DFT results

With DFT (PBEsol), we obtain for Al4CuIr (I422, #97) a DOS near E_F (about ±0.2 eV) of 0.364 states/eV per atom, a ħω_p (directional average) of 5.684 eV, an in-plane Drude plasma frequency of 6.047 eV, an intraband plasma energy for polarisation parallel to the c axis of 4.876 eV, a ρ × λ (directional average) of 11.50 10⁻¹⁶ Ω m² and an in-plane ρλ product of 10.14 10⁻¹⁶ Ω m².

Calculations on Mo3Ta (P4/mmm, #123) (on the lattice of WMo3) with DFT-LDA (remark: doubtful) yield a DOS near E_F (about ±0.2 eV) of 0.515 states/eV per atom.

Calculations on α-Ti (P63/mmc) with DFT (r2SCAN) yield a DOS near E_F (about ±0.2 eV) of 0.906 states/eV per atom, a ⟨v_F⟩ of 2.944 10⁵ m/s, a ħω_p (directional average) of 3.909 eV, an in-plane Drude plasma frequency of 3.854 eV, an intraband plasma energy for polarisation parallel to the c axis of 4.016 eV and a ρ × λ (directional average) of 12.08 10⁻¹⁶ Ω m². Experiment gives it a plasma energy of 2.52 eV (Drude fit by eye to infrared optical constants).

Calculations on rutile-type PdF2 (P42/mnm) with LAK yield a DOS near E_F (about ±0.2 eV) of 0.798 states/eV per atom.